DFT-PBE gives wurtzite MgTe (space group P6_3mc) (starting from the wurtzite structure) a lattice constant a of 4.607 Å, a lattice constant c of 7.499 Å, a density of 3.660 g/cm³, a mean distance to the nearest neighbour of 2.817 Å and a shortest distance from Mg to another atom of 2.817 Å. Experiment gives MgTe (P63mc) a = 4.54, c = 7.395 Å and a density of 3.86 g/cm³ (wurtzite, calculated density). SevenNet-0 (machine-learned potential) gives Ga2Lu2P2SbAs (space group Pmm2) an energy of formation of -0.5 eV/atom. DFT-PBEsol gives LaPt5 (space group P6/mmm) a volume of 18 Å³/atom. In the lab, LaPt5 (P6/mmm) shows a volume of 18.42 Å³/atom (diffraction). LAK gives Pt2CsTe3 (space group R-3m) a hole mass (harmonic mean over directions) of 0.843 m_e. DFT (LDA) gives CoNi3N (space group R3m) a density of states within about 0.2 eV of the Fermi level of 1.084 states/eV per atom, a spin polarisation near the Fermi level of -14.93 % and a largest spin moment on one atom of 0.271 μB. DFT (LDA) predicts that Ni2ZrHfSi4 (space group Pm) (biaxially strained by +3% in the (001) plane) has a density of states within about 0.2 eV of the Fermi level of 0.339 states/eV per atom, an energy relative to the unstrained cell of 17.67 meV/atom and a mean in-plane stress, positive in tension of 6.473 GPa. PET-OMat-S (machine-learned potential) gives HfZr2N3 (space group Immm) (+2% biaxial strain in the (100) plane, other dimensions held) an energy relative to the unstrained cell of 15.94 meV/atom and a mean in-plane stress, positive in tension of 10.27 GPa. PET-OMat-S (machine-learned potential) predicts that NiCoRu2Si8 (space group Cm) has a volume of 14 Å³/atom.